MACE-MPA-0 (machine-learned potential) gives the (010) surface of Nb2W3 (space group Fmmm) (4.5 Å film) a surface energy of 2.64 J/m2.
B3LYP predicts that a neutral P-on-S antisite (site 2 of 3) in AsPS3 (space group P21/c) (40-atom cell) (remark: doubtful) has a computed widest gap near the Fermi level of 1.589 eV.
DFT-PBEsol gives Co2Ni2PdPt3 (space group Amm2) a formation energy of -0.05 eV/atom.
When bulk Ga2S3 (Cc) is measured, the band gap is 3.2 eV. PBEsol+D3 gives the (100) surface of gallium sesquisulfide (space group Imm2) (5.4 Å film) a computed smallest direct gap of 2.039 eV.
GW (G0W0@PBE) predicts that SSr2Te (space group P4/mmm) has a computed band gap of 2.98 eV.
DFT-r2SCAN predicts that V5Si3 (space group P63/mcm) has a density of states within about 0.4 eV of the Fermi level of 0.705 states/eV per atom, a spin polarisation near the Fermi level of 8.84 % and a largest spin moment on one atom of 0.728 μB.
PBE+D3(BJ) gives Hf3O8Zr (space group I-42m) a computed band gap of 4.47 eV.
vdW-DF predicts that MoO6V3 (space group R3) (remark: doubtful: it includes the strain energy of another functional's geometry) has a formation energy of -2.33 eV/atom.
Measurements on NiAl (Pm-3m) find a volume of 11.96 Å³/atom (diffraction). EAM (force field) gives NiAl (space group R-3m) a volume of 12.2 Å³/atom.
DFT-PBE predicts that the (100) surface of GeTiY (space group P4/nmm) (10.0 Å film) has a work function of 3.58 eV.
MACE-MPA-0 (machine-learned potential) predicts that Te substituting for Se in MnSe (space group R-3m) (1 in 14) has a substitution energy of 0.67 eV.
PBE+U gives Al2F10FeMn (space group C2/m) a net magnetic moment of 0.64 μB/atom.
PBE0@PBE predicts that Cd2SeTe (space group P3m1) (under +1.5% of biaxial strain in the (0001) plane) has a computed widest gap near the Fermi level of 1.682 eV and a computed gap between filled and empty levels of 1.682 eV.
As measured, the (0001) surface of Zn (P63/mmc) has a surface energy of 0.575 J/m² (hcp, single crystal, (0001) face, cleavage). MACE-MPA-0 (machine-learned potential) gives the (0001) surface of hcp zinc (12.4 Å film) a surface energy of 0.32 J/m2.
WC gives AuCuSn2 (space group P-3m1) a density of states within about 0.2 eV of the Fermi level of 0.347 states/eV per atom and a mean Fermi velocity of 10.83 10⁵ m/s.
DFT-PBE gives the (100) surface of GeSbTi (space group P4/nmm) (3.7 Å film) a density of states within about 0.2 eV of the Fermi level of 0.854 states/eV per atom.